{"compound": "zircon terbium vanadate", "method": "B3LYP", "shear modulus (isotropic average) [GPa]": 52.5, "polycrystalline Young's modulus E [GPa]": 139, "aggregate Poisson's ratio": 0.324, "c11 [GPa]": 238, "c12 [GPa]": 42.2, "c13 [GPa]": 84.3, "experimental value": "C11 240 GPa, C12 55 GPa"}